Calculated properties

- SnBi(100) [I-4m2, No. 119], 18.6 Å slab: r2SCAN vacuum work function 4.03 eV
- TaMo₃S₈ [P-6m2, No. 187], N on the S site (site 4 of 4), with 12.5% nitrogen: r²SCAN+D3(BJ) a-axis lattice constant 3.175 Å, c-axis lattice parameter 23.98 Å, avg. dopant–NN distance (3 neighbors) 2.038 Å, ΔV_atom/V_atom -4.535 %
- akimotoite (MgSiO3) [R-3], (10-11) surface, 8.0 Å film: PBE+D3(BJ) IP 5.27 eV
- fcc cobalt: PBEsol compression modulus 236 GPa [observed: bulk modulus 182 GPa (300 K)]
- CoNi₂Si₆(10-10) [P-3m1, No. 164], 6.6 Å slab: LDA (remark: doubtful) density of states within about 0.2 eV of the Fermi energy 0.531 states/eV per atom
- Hf₂ZrCN₂ [Imm2, No. 44], neutral Hf monovacancy (site 1 of 2), 30-atom supercell, referenced to the pure elements: PET-MAD-S 1.6 (machine-learned potential) E_form 3.78 eV
- Mg₂Cu₂SnSb [Pmn2₁, No. 31]: vdW-DF-cx density of states within about 0.4 eV of the Fermi energy 0.260 states/eV per atom
- CoV₂Se₄(010) [C2/m, No. 12], 5.0 Å slab: r2SCAN magnetic moment 0.29 μB/atom